DFT results

When PbTi5 (Cmmm, No. 65) is calculated with EAM (force field) (remark: doubtful: it relaxed to a cell whose proportions differ from the given one's by over 8%), the cell volume per atom is 20.8 Å3/atom.
When Al3Ga3InP7 (R3m, No. 160) is calculated with DFT-r2SCAN, the hole effective mass mh* harmonically averaged over directions is 0.379 mₑ, the isotropic shear modulus μ (Hill approximation) is 50.45 GPa, the Young's modulus E in the Hill approximation is 126.4 GPa, the single-crystal elastic constant C11 is 160.5 GPa and the single-crystal elastic constant C12 is 50.99 GPa.
We ran PET-MAD-S 1.6 (machine-learned potential) on Mo4WSc (C2/m, No. 12) (uniaxially strained by -2% along [001]) and found that its cell volume per atom is 16.2 Å3/atom.
When Ga2NbV2 (P4/mbm, No. 127) (uniaxially strained by -0.8% along [110]) is calculated with DFT-PBEsol, the DOS within ~0.2 eV of EF is 0.511 states/eV per atom, the strain-induced change in total energy is 0.687 meV per atom and the uniaxial stress (+ tensile, − compressive) is -1.920 GPa.
When Al2Ga5N7 (Imm2, No. 44) (Imm2 configuration, 29% heteroatomic pairs) is calculated with PET-OMAD-S (machine-learned potential), the bulk modulus K is 184 GPa.
We ran r2SCAN+D4 on CB4Cl6O (R3m, No. 160) (0.5 GPa) (remark: doubtful) and found that its hole effective mass mh* harmonically averaged over directions is 5.912 mₑ.
We ran DFT-r2SCAN on IrSn4 (Ccce) (+2% uniaxial strain along [001], other dimensions held) (remark: doubtful) and found that its DOS within ~0.2 eV of EF is 0.386 states/eV per atom and its strain-induced change in total energy is 4.336 meV per atom.
When RuP4 (C2221) is calculated with SevenNet-l3i5 (machine-learned potential), the ΔEf is -0.49 eV/atom.
When Ba6SSe3Te2 (C2/m, No. 12) is calculated with SCAN+rVV10, the calculated lowest direct band-gap energy E_dir is 2.103 eV.
When CuNi2NbTi (Ama2, No. 40) is calculated with DFT-HSE06, the cell volume per atom is 13.7 Å3/atom.
We ran GAM on Ni5PdTe6Se2 (R3m, No. 160) (under biaxial strain of +2% in the (0001) plane) and found that its calculated VBM–CBM gap is 0.00 eV.
We ran SevenNet-0 (machine-learned potential) on Sn3Nb5C (P63/mcm, No. 193) and found that its single-crystal elastic constant C44 is 37.88 GPa, its Poisson's ratio (Voigt–Reuss–Hill average) is 0.414, its polycrystalline P-wave velocity is 4.261 km s⁻¹, its transverse acoustic velocity vT in polycrystalline form is 1.629 km s⁻¹ and its θD from elastic constants is 209.8 K.
When Au4RhSc5 (P4/mmm, No. 123) is calculated with DFT-r2SCAN, the cell volume per atom is 18.9 Å3/atom.
When V7Ge (Pm-3) is calculated with DFT-PBEsol, the Poisson's ratio (Voigt–Reuss–Hill average) is 0.304, the polycrystalline P-wave velocity is 6.800 km s⁻¹, the transverse acoustic velocity vT in polycrystalline form is 3.606 km s⁻¹ and the θD from elastic constants is 509.9 K.
When La2NiZnO6 (R-3) is calculated with DFT-r2SCAN, the calculated VBM–CBM gap is 1.19 eV.
When Ti2Pt3 (Immm) is calculated with DFT-r2SCAN, the cell volume per atom is 15.4 Å3/atom.
We ran DFT (LDA) on CrW4NbN6 (P-6m2, No. 187) (non-spin-polarized) (remark: doubtful: it includes the strain energy of another functional's geometry) and found that its total energy with respect to the ferromagnetically initialized calculation is -367.4 meV per Cr atom.
We ran DFT-r2SCAN on Mg2Zn3S5 (Imm2) (+1% uniaxial strain along [010]) and found that its me* is 0.23 mₑ.
When W3MoS8 (P-6m2) is calculated with HSE06+D3(BJ) (remark: doubtful: it includes the strain energy of another functional's geometry), the ΔEf is -0.99 eV/atom.
We ran DFT-r2SCAN on Ni6HfGe6 (P6/mmm, No. 191) (under biaxial strain of -1.5% in the (0001) plane) and found that its strain perpendicular to the (0001) plane is 0.806 %.
When Cu4KRbCs6P4 (Cm, No. 8) is calculated with DFT (LDA), the me* is 0.38 mₑ.
We ran optB88-vdW on rutile WO2 (P42/mnm) (at 4.5 GPa) and found that its DOS within ~0.2 eV of EF is 0.310 states/eV per atom.
When HgCu2SiSTe3 (Cm, No. 8) is calculated with TASK, the calculated lowest direct band-gap energy E_dir is 0.709 eV.
When NiBaSe2O8 (R-3, No. 148) is calculated with PBEsol+SOC, the magnetic moment is 0.17 Bohr magnetons per atom.
We ran DFT-r2SCAN on Hf2CSe MAX phase (under biaxial strain of +2.4% in the (0001) plane) and found that its strain perpendicular to the (0001) plane is -1.385 %.
When ReMoTiS6 (P3m1, No. 156) is calculated with HISS, the largest on-site spin moment is 0.636 Bohr magnetons.
When fluorite-type plumbic oxide (4.5 GPa) is calculated with GW (G0W0@PBEsol), the DOS within ~0.2 eV of EF is 0.253 states/eV per atom and the ⟨vF⟩ is 2.266 10⁵ m/s.
We ran PBEsol+D3(BJ) on SnGaBa2As (P21/m, No. 11) (remark: doubtful: it includes the strain energy of another functional's geometry) and found that its ΔEf is -0.82 eV/atom.
We ran GW (G0W0@PBEsol) on Sb3As5O14 (P-1) and found that its calculated VBM–CBM gap is 3.67 eV.
When cubic lanthanum gallium oxide is calculated with DD-r2SCANH, the calculated lowest direct band-gap energy E_dir is 5.619 eV. As measured, LaGaO3 (Pnma) has a band gap of 4.4 eV.
We ran DFT-PBEsol on Pt2Cr2TiTa3 (I4mm, No. 107) and found that its cell volume per atom is 15.1 Å3/atom.
We ran DFT (LDA) on BiScBa2O6 (Fm-3m, No. 225) and found that its ΔEf is -2.86 eV/atom.